When unstrained AgLi2Sb (F-43m) is measured, the volume is 17.83 Å³/atom (diffraction).
Task: estimate the DFT-LDA result for orthorhombic AgLi2Sb (Cmcm, no. 63) (biaxially strained by +1.6% in the (001) plane).
Answer: volume 19.4 Å³ per atom

Q: What does r2SCAN meta-GGA give for W3MoO12 (Cm) (at 2.5 GPa)?
A: The longest distance from O to its first shell of neighbours is 1.988 Å and the change in volume is -1.502 %.

Task: estimate the r2SCAN meta-GGA result for monoclinic HfNbZr2Si4 (Pm, no. 6).
Answer: volume 16.8 Å³ per atom

Task: estimate the PET-OMAD-S+D3(BJ) (machine-learned potential) result for SiO2 (Fd-3m) (+2.4% uniaxial strain along [111], other dimensions held).
Answer: lowest optical phonon at the zone centre (negative if imaginary) -65.84 cm⁻¹